First-principles data

[DFT-HSE06] Li2GeSe3 [Cc]: calculated band gap = 2.7 eV
[DD-r²SCANH] SrAt2 [P-3m1]: calculated band gap = 4.8 eV
[OFR2] rock-salt InSb: calculated band gap = 0.0 eV; vs measured: InSb (F-43m): band gap 0.16 eV
[DFT-HSE06] Cu4SnGeS2Te4 [Pmm2], (1,1) superlattice: calculated band gap = 0.0 eV